Calculated properties

crystal & symmetry & system & theory & remark & result & experiment \\
\hline
hafnium niobium nitride HfNb$_3$N$_4$ & R$\bar{3}$m, No. 166 & - & PBEsol & - & average volume per atom 10.7 A^3/atom & - \\
vanadium oxide V$_2$O$_5$ & - & two-dimensional structure & PBE & - & ionisation energy 8.81 eV & - \\
Mo3 Re1 S8 & P-6m2, no. 187 & - & PBE+D3(BJ) & - & net spin moment 0.02 μB per atom & - \\
copper selenide CuSe & P6$_3$/mmc, No. 194 & initially NiAs-type & PBEsol+D3(BJ) & doubtful: it includes the strain energy of another functional's geometry & heat of formation -0.06 eV atom⁻¹ & CuSe (α, P63/mmc): formation enthalpy -39.5 kJ/mol, or -0.205 eV/atom (298.15 K, direct synthesis calorimetry) \\
intermetallic AuCu$_2$ & I4/mmm, No. 139 & - & PBEsol & - & density of states N(E) averaged over approximately E$_F$ ± 0.2 eV 0.292 states/eV per atom; mean Fermi speed 10.42 10⁵ m/s & - \\
niobium vanadium oxide NbV$_3$O$_8$ & Cm, No. 8 & - & PBEsol & doubtful & largest atomic spin magnetic moment 1.115 Bohr magnetons & - \\
Al2NP & R3m & +0.75% biaxial strain in the (0001) plane & revPBE & - & energy relative to the unstrained structure 1.194 meV/atom; avg. in-plane stress (+ = tension) 1.613 GPa & - \\
HfAsI & P3m1, No. 156 & +2% (0001) biaxial strain & PBE+D3(BJ) & - & average volume per atom 28.1 A^3/atom & - \\
KCaZrBiO$_6$ & F$\bar{4}$3m, No. 216 & - & PBEsol & - & crystal density 5.607 g/cm^3; average nearest-neighbor distance 2.230 Å; cell length a 8.258 Å; Bi-site bond length averaged over the 6 nearest neighbours 2.073 Å & - \\
mercury chloride HgCl$_2$ & R$\bar{3}$m, No. 166 & - & LDA & - & calculated E$_g$ (direct) 2.010 eV & HgCl2 (Pnma): band gap 4.4 eV \\
rutile TiO2 & P42/mnm & +1.2% biaxial strain in the (100) plane & PBEsol & - & average volume per atom 10.4 A^3/atom & unstrained TiO2 (P42/mnm): volume 10.41 Å³/atom (diffraction) \\
VW & Cmmm & +1% biaxial strain in the (001) plane & MACE-MPA-0 (machine-learned potential) & - & energy relative to the unstrained structure 4.096 meV/atom; avg. in-plane stress (+ = tension) 4.335 GPa & - \\